{"formula": "SrZn2F6", "sg": "P-31m", "xc": "hybrid DFT (HSE06)", "computed band gap [eV]": 7.13}
{"formula": "hexagonal La2O3", "sg": "P-3m1", "case": "+1.5% uniaxial strain along [11-20]", "xc": "MS1", "computed band gap [eV]": 4.19, "measured": "unstrained La2O3 (P-3m1): band gap = 5.4 eV (single crystal, optical absorption edge)"}
{"formula": "CsClF6", "sg": "R-3m", "case": "+2% uniaxial strain along [11-20], other dimensions held", "xc": "HISS", "computed band gap [eV]": 5.21}
{"formula": "CrWSb4", "sg": "I422", "xc": "hybrid DFT (HSE06)", "computed band gap [eV]": 0.00}